## zero-dimensional perovskite PbCs₄Br₆, at the r2SCAN+rVV10 geometry
LAK results
theoretical least direct gap: 4.33 eV
experiment: optical gap = 3.6 eV (powder, 295 K, diffuse reflectance)

## orthorhombic BeSiN₂ [Pna2₁]
PBE+D3 results
lattice constant a: 4.962 Å
lattice constant b: 5.726 Å
lattice constant c: 4.663 Å
experiment: a = 4.977, b = 5.747, c = 4.674 Å (diffraction, on the paper's own axes)

## ZnGd₂BaO₅ [Pnma]
r2SCAN+D3 results
formation energy: -3.14 eV per atom

## calcite (CaCO₃)
r2SCANh results
volume: 12.2 Å³ per atom
experiment: volume = 12.22 Å³/atom (diffraction)

## Na₂O₂ [P-62m]
rev-vdW-DF2 results
volume: 12.5 Å³ per atom
experiment: volume = 12.48 Å³/atom (diffraction)

## rock-salt KF
BLYP results
highest phonon at Γ with LO-TO splitting: 297 cm⁻¹
LO phonon at Γ: 297 cm⁻¹
experiment: zone-centre LO phonon = 326 cm⁻¹ (cubic)

## Na₂O [Fm-3m]
optB88-vdW results
lattice constant a: 5.532 Å
experiment: a = 5.561 Å (antifluorite)

## orthorhombic I
revPBE results
remark: it relaxed far from the starting structure; of the electrons alone, at long wavelengths
refractive index: 2.34
birefringence: 1.80
experiment: refractive index = 3.34 (at 1800 nm)

## Sb₅O₇I [P2₁/c]
revPBE results
remark: it relaxed far from the starting structure
lattice constant a: 7.337 Å
lattice constant b: 14.900 Å
lattice constant c: 14.354 Å
cell angle β: 122.74 degrees

## cubic SnCsCl₃ [Pm-3m], at the r2SCAN+rVV10 geometry
G0W0@HSE06 results
theoretical band gap: 2.05 eV
experiment: optical gap = 2.83 eV (at room temperature, by diffuse reflectance, on a powder)

## chalcopyrite-type SnZnSb₂
HSEsol results
lattice constant a: 6.251 Å
lattice constant c: 12.544 Å
experiment: a = 6.284, c = 12.556 Å (295 K, powder XRD)

## CrAs [Pnma]
rev-vdW-DF2 results
bulk modulus: 94 GPa